Simulation summary

hexagonal Mn₃Sn / DFT (LDA) / mean atomic volume: 12.8 Å^3/atom; vs measured: volume = 15.77 Å³/atom (diffraction)
tetragonal TiPtO₄ (space group I4₁md) / DFT-r2SCAN (remark: without LO-TO splitting) / top zone-centre optical mode: 772 cm-1
trigonal Ge₁₁C₅ (space group P3m1) / DFT-PBEsol / electronic DOS in a window of about ±0.4 eV centered on the Fermi energy: 0.189 states/eV per atom
Ge2Bi2Te5 (space group R3m) / DFT (LDA) / mean atomic volume: 29.8 Å^3/atom
monoclinic PbCdSSe (space group C2/m) / DFT (LDA) / calculated minimum direct band gap: 0.794 eV
trigonal BaY₂Se₃ (space group P3̄m1) / DFT-r2SCAN / wavenumber of the lowest-lying optical phonon at the Brillouin zone centre (negative if imaginary): 80.95 cm-1
hexagonal La₂GaAl₂Ge (space group P6̄m2), ε_biax = +0.5% in the (0001) plane / HISS+SOC / calculated energy band gap: 0.00 eV
wurtzite MgSe (space group P6₃mc), ε_biax = +1.2% in the (101̄0) plane / PET-MAD-S 1.6 (machine-learned potential) / strain energy Es: 1.732 meV atom⁻¹ / mean in-plane stress σ∥ (positive = tensile): 0.859 GPa